{"compound": "Y2Se2Te", "space_group": "Immm, no. 71", "system": "Sb atom occupying a Te lattice site, 1/7 substitution", "method": "HSE06 hybrid DFT", "calculated widest gap near the Fermi level [eV]": 1.253, "calculated gap between filled and empty levels [eV]": 1.253, "net spin moment of the cell [μB]": 1, "largest spin moment on one atom [μB]": 0.502}
{"compound": "InRhRuHf", "space_group": "F-43m, no. 216", "system": "Ga atom occupying an In lattice site, 1/8 substitution", "method": "optPBE-vdW", "remark": "doubtful: it includes the strain energy of another functional's geometry", "substitution energy [eV]": -0.56}
{"compound": "La3Pt7Ag2", "space_group": "C2/m", "system": "Au substituting for Ag, 1 in 6", "method": "DFT (PBEsol)", "density of states within about 0.4 eV of the Fermi level [states/eV per atom]": 0.560}
{"compound": "(10-10)-oriented MoTiC2 surface", "space_group": "R-3m, no. 166", "system": "4.4 Å slab", "method": "DFT (PBEsol)", "density of states within about 0.2 eV of the Fermi level [states/eV per atom]": 0.555}
{"compound": "Y2Ir3GaSi4", "space_group": "P-4m2", "system": "neutral Si vacancy (site 3 of 3), 30-atom cell", "method": "r2SCAN meta-GGA", "remark": "doubtful: the average over energy may be far from the value at the Fermi level itself, and can even change the other way", "density of states within about 0.4 eV of the Fermi level [states/eV per atom]": 0.462}
{"compound": "NiCoHf2Si2", "space_group": "R3m, no. 160", "system": "Sb atom occupying a Si lattice site (next to 3 Co and 1 Ni), 1/8 substitution", "method": "r2SCAN meta-GGA", "density of states within about 0.4 eV of the Fermi level [states/eV per atom]": 0.688, "spin polarisation near the Fermi level [%]": -31.59, "net spin moment of the cell [μB]": 2.663, "largest spin moment on one atom [μB]": 0.682}
{"compound": "dicobalt carbide (Co2C)", "space_group": "Pnnm, no. 58", "method": "MACE-MPA-0 (machine-learned potential)", "volume [Å³/atom]": 9.2, "observed": "volume = 9.38 Å³/atom (diffraction)"}
{"compound": "LaCN2F", "space_group": "Cmcm, no. 63", "method": "optPBE-vdW", "remark": "doubtful: it includes the strain energy of another functional's geometry", "formation energy [eV/atom]": -1.88}